Simulation summary

We ran DFT-LDA on Pd(IO3)2 (space group Pbca) and found that its cell volume per atom is 13 Å3/atom. In the lab, it shows a volume of 14.76 Å³/atom (293 K, diffraction). We ran DFT-LDA on ReSi (space group P213) and found that its cell volume per atom is 13 Å3/atom. Measurements on ReSi (P213) find a volume of 13.61 Å³/atom (diffraction). When Pt2Al3 (space group P-3m1) is calculated with r2SCAN+rVV10, the cell volume per atom is 16 Å3/atom. When ZnCr₂O₄ (space group Fd3̄m, no. 227) is calculated with r2SCAN meta-GGA, the cell volume per atom is 10 Å3/atom. Experiment gives it a volume of 10.32 Å³/atom (298 K, diffraction). When Yb2CdS4 (space group Fd-3m) is calculated with rev-vdW-DF2, the cell volume per atom is 25 Å3/atom. Measurements on it find a volume of 24.24 Å³/atom (diffraction). When rhombohedral BiFeO₃ (space group R3c, no. 161) is calculated with revPBE, the cell volume per atom is 13 Å3/atom. Experimentally, it has a volume of 12.36 Å³/atom (296 K, diffraction). When elpasolite Cs₂AgInCl₆ is calculated with r2SCAN0, the cell volume per atom is 29 Å3/atom. In experiments on it, the volume is 28.68 Å³/atom (213 K, diffraction). We ran AM05 on beta-Nb₃Br₈ (remark: it relaxed far from the starting structure) and found that its cell volume per atom is 32 Å3/atom. When Nb3Br8 (R-3m) is measured, the volume is 25.64 Å³/atom (diffraction). We ran GGA-PBE on antifluorite Be₂C and found that its cell volume per atom is 7 Å3/atom. Experimentally, it has a volume of 6.77 Å³/atom (diffraction). We ran r2SCANh on Hf₅Sn₃ (space group P6₃/mcm, no. 193) and found that its cell volume per atom is 22 Å3/atom. When it is measured, the volume is 22.19 Å³/atom (diffraction). When CsErZnTe₃ (space group Cmcm, no. 63) is calculated with BLYP, the cell volume per atom is 40 Å3/atom. In experiments on it, the volume is 35.01 Å³/atom (153 K, diffraction). When antifluorite Li₂Se is calculated with GGA-PBE, the cell volume per atom is 18 Å3/atom. As measured, it has a volume of 18.05 Å³/atom (diffraction). When melilite-type Sr₂MgSi₂O₇ is calculated with revTPSS, the cell volume per atom is 14 Å3/atom. Experiment gives it a volume of 13.81 Å³/atom (293 K, diffraction). When CsErZnSe₃ (space group Cmcm, no. 63) is calculated with SCAN, the cell volume per atom is 30 Å3/atom. Experimentally, it has a volume of 29.45 Å³/atom (153 K, diffraction). We ran GGA-PBEsol on ZrSiS (space group P4/nmm) and found that its cell volume per atom is 17 Å3/atom. When ZrSiS (P4/nmm) is measured, the volume is 16.86 Å³/atom (diffraction). We ran rev-vdW-DF2 on cotunnite-type CaH₂ and found that its cell volume per atom is 12 Å3/atom. Measurements on it find a volume of 12.23 Å³/atom (293 K, diffraction).